Computed values

LaCoGe3 (No. 107)
functional: PBE0
Debye temperature: 379 K

MgCr2O4 (No. 63)
functional: vdW-DF-cx
formation energy: -2.25 eV/atom
measured: MgCr2O4 (Fd-3m): formation enthalpy -1784.1 kJ/mol (298 K)

perovskite RbMnF3
functional: BLYP
volume: 16.4 Å³/atom

brunogeierite (Fe2GeO4)
functional: optB86b-vdW
spin moment of Fe: 3.40 μB
measured: ordered moment 4.05 μB (for Fe, 1.8 K, neutron powder diffraction)

B2 MgAg (No. 221)
functional: PBE0
bulk modulus: 64 GPa
measured: bulk modulus 66.2 GPa (single crystal, 250 K, adiabatic)

orthorhombic CuGeO3
functional: r²SCAN+U+rVV10
formation energy: -1.45 eV/atom

BaY2CuO5 (Pnma)
functional: r²SCAN+U
lattice constant a: 12.169 Å
lattice constant b: 5.665 Å
lattice constant c: 7.154 Å
measured: a = 12.188, b = 5.662, c = 7.132 Å (diffraction, on the paper's own axes)

delta3-MoN
functional: r²SCAN+D4
spin moment of Mo: 0.00 μB

RbAuCl4 (No. 15)
functional: DFT (LDA)
computed band gap: 1.85 eV
measured: optical gap 2.37 eV (layered ABX4 type, monoclinic, powder absorption spectroscopy)

Ni3TeO6 (R3)
functional: r²SCANh
spin moment of Ni: 1.69 μB
measured: ordered moment 2.03 μB (for Ni, neutron powder diffraction)

kesterite-type Cu2ZnGeSe4, using the r²SCAN-relaxed structure
functional: DD-RSH-CAM with spin-orbit coupling
computed least direct gap: 1.34 eV
measured: band gap 1.38 eV (powder, diffuse reflectance)

LiGaSe2 (Pna21)
functional: r²SCAN+rVV10
volume: 23.1 Å³/atom
measured: volume 22.98 Å³/atom (diffraction)

CuMnO2 (No. 12)
functional: PBE+U
isotropic shear modulus: 40.3 GPa
isotropic Young's modulus: 107 GPa
isotropic Poisson's ratio: 0.327
elastic constant C11: 104 GPa
elastic constant C12: 44.8 GPa
elastic constant C13: 71.1 GPa

Ba2ZnSi2O7 (C2/c)
functional: r²SCANh
lattice constant a: 8.423 Å
lattice constant b: 10.731 Å
lattice constant c: 8.433 Å
cell angle β: 111.06 degrees

Tl4Ta2S11 (No. 2)
functional: DFT-PBEsol
computed least direct gap: 1.35 eV

Ca4PrO(BO3)3 (No. 8)
functional: PBE0
electronic permittivity: 2.90

rhombohedral AgTaO3 (No. 161), using the r²SCAN-relaxed structure
functional: G0W0 from r²SCAN
computed band gap: 3.65 eV

TlAgSe2 (No. 162), cell and ions relaxed in r2SCAN+rVV10
functional: DFT-HSE06
computed band gap: 0.00 eV
measured: TlAgSe2 (phase not stated): band gap 0.72 eV

PdSn2 (I41/acd)
functional: optB86b-vdW
volume: 22.0 Å³/atom
measured: volume 21.37 Å³/atom (diffraction)

hcp Y (No. 194)
functional: HSEsol
lattice constant a: 3.612 Å
lattice constant c: 5.814 Å
measured: a = 3.647, c = 5.731 Å

CsCdAuS2 (No. 67), cell and ions relaxed in r2SCAN+rVV10
functional: G0W0 from PBE
computed least direct gap: 3.73 eV

alpha-MnAs
functional: DFT-PBEsol
lattice constant c: 5.287 Å
measured: a = 3.724, c = 5.706 Å (α, NiAs type)

Ba2CuTeO6 (No. 12)
functional: r²SCAN, harmonic
remark: without LO-TO splitting
highest zone-center phonon: 696 cm-1

ErFeO3 (Pnma)
functional: revPBE
remark: of the electrons alone, at long wavelengths
refractive index: 3.23
birefringence: 0.185

Sn2P2S6 (No. 7)
functional: DFT-PBEsol
formation energy: -0.38 eV/atom

hexagonal perovskite Ba5Nb4O15
functional: optB88-vdW
computed least direct gap: 2.78 eV
measured: smallest direct gap 3.9 eV (powder, diffuse reflectance)

Pb4Ga4GeS12 (P-421c)
functional: DFT-r2SCAN
volume: 24.2 Å³/atom
measured: volume 23.43 Å³/atom (293 K, diffraction)

NdN (No. 225), using the r²SCAN-relaxed structure
functional: r²SCAN with independent particles and HSE06's gap, where absorption reaches 1 per μm
remark: by direct transitions alone, 0.13 eV above the indirect gap; 4f levels left out
computed optical gap: 0.71 eV

CuFeS2 (I-42d)
functional: r²SCAN0
formation energy: -0.71 eV/atom
measured: formation enthalpy -0.502 eV per atom (at 298.15 K, from equilibrium measurements)

LiSrAlF6 (No. 163)
functional: HSE06+D3
elastic constant C33: 107 GPa
elastic constant C44: 47.3 GPa
elastic constant C66: 33.7 GPa

B1 KBr
functional: DFT-PBEsol
electronic permittivity: 2.62
measured: electronic permittivity 2.33 (NaCl structure, square of refractive index)

KSbSe2 (No. 2)
functional: SCAN
volume: 31.1 Å³/atom
measured: volume 30.48 Å³/atom (diffraction)